When PBr<sub>3</sub> (phosphorus tribromide) (space group P6<sub>3</sub>) is calculated with SevenNet-l3i5+D3(BJ) (machine-learned potential), the volume is 33.7 Å³/atom.
We ran DFT (PBE) on alpha-NaS (space group P-62m) (at 0.5 GPa) and found that its volume is 22.5 Å³/atom. Experimentally, NaS (R-3m) at ambient pressure has a volume of 26.23 Å³/atom (diffraction).
We ran SCAN on L10 ZnPt and found that its volume is 13.8 Å³/atom. Experiment gives it a volume of 14.40 Å³/atom (diffraction).
We ran DFT (PBEsol) on ZrNb<sub>3</sub>Si<sub>2</sub>Ge<sub>2</sub> (space group Pmm2) (+1.6% isotropic strain within the (001) plane) and found that its longest distance from Nb to its first shell of neighbours is 3.121 Å and its strain normal to the (001) plane is -1.756 %.
When HfSiO<sub>4</sub> (hafnium silicate) (space group P-6m2) (-2% isotropic strain within the (10-10) plane) is calculated with SevenNet-0 (machine-learned potential), the volume is 23.0 Å³/atom. Measurements on unstrained HfSiO4 (I41/amd) find a volume of 10.73 Å³/atom (diffraction).
When Co<sub>2</sub>PtPd (space group P4mm) (-3.6% isotropic strain within the (110) plane) is calculated with EAM (force field), the volume is 12.7 Å³/atom.
We ran DFT (PBEsol) on zincblende zinc sulfide (+1% isotropic strain within the (111) plane) and found that its energy relative to the unstrained cell is 1.811 meV/atom and its mean in-plane stress, positive in tension is 1.604 GPa.
When CoNi6O8 (space group I4/mmm) is calculated with PBE+U, the largest spin moment on one atom is 1.750 μB.